Computed values

In the lab, unstrained BaTiO3 (Amm2) shows a volume of 12.87 Å³/atom (diffraction). DFT (PBEsol) predicts that orthorhombic BaTiO3 (biaxially strained by -2% in the (100) plane) has a volume per atom of 12.5 Å³ per atom.
DFT (PBEsol) gives orthorhombic InGaAsBi (space group Pmm2) (remark: doubtful) a density of states within about 0.2 eV of the Fermi energy of 0.110 states/eV per atom.